Calculated properties

| Formula | Space group | Functional | Result | experiment |
|---|---|---|---|---|
| La2I3 | C2/m | r2SCAN+rVV10 | calculated min. direct gap 0.38 eV | - |
| AgSbS2 | Fd-3m | HSE06 | calculated min. direct gap 1.77 eV | AgSbS2 (miargyrite, monoclinic, Cc): band gap = 1.72 eV (powder, diffuse reflectance spectroscopy) |
| hexagonal Bi2Ge2Te5 | P-3m1 | r2SCAN+D4 | calculated min. direct gap 0.83 eV | - |
| barium hexafluoroplumbate(IV) | R-3m | r2SCAN0 | calculated min. direct gap 6.93 eV; crystallographic density D_x 6.10 g cm⁻³; E_hull (compound itself excluded from the hull) 11 meV per atom | - |
| CaSn2F6 | P-1 | HSE06 | calculated min. direct gap 4.37 eV | - |
| BaRbF3 | R3c | HSE06 | calculated min. direct gap 7.57 eV; crystallographic density D_x 3.89 g cm⁻³; E_hull (compound itself excluded from the hull) 55 meV per atom | - |
| Li5Ga2Al3O10 | R3m | HSE06 | calculated min. direct gap 6.29 eV | - |
| PdKCsAs2 | Cmcm | HSE06 | calculated min. direct gap 1.71 eV | - |
| CsRb2KS4 | P3m1 | HSE06 | calculated min. direct gap 2.64 eV | - |
| La3SbSe3 | C2 | HSEsol | calculated min. direct gap 0.85 eV; crystallographic density D_x 6.76 g cm⁻³ | - |
| LuPbO2F | Pnma | HSE06 | calculated min. direct gap 4.10 eV | - |
| Mn2PN3 | Cmc2_1 | r2SCAN+rVV10 | calculated min. direct gap 2.24 eV | - |
| RbAgHgTe2 | I-4m2 | HSE06 | calculated min. direct gap 0.98 eV | - |
| Pd2SeS3 | Cc | HSE06 | calculated min. direct gap 2.14 eV | - |
| CrLi2O3 | C2/m | r2SCAN+U | calculated min. direct gap 0.93 eV | - |
| lanthanum orthoborate | R3m | HSE06 | calculated min. direct gap 6.44 eV | - |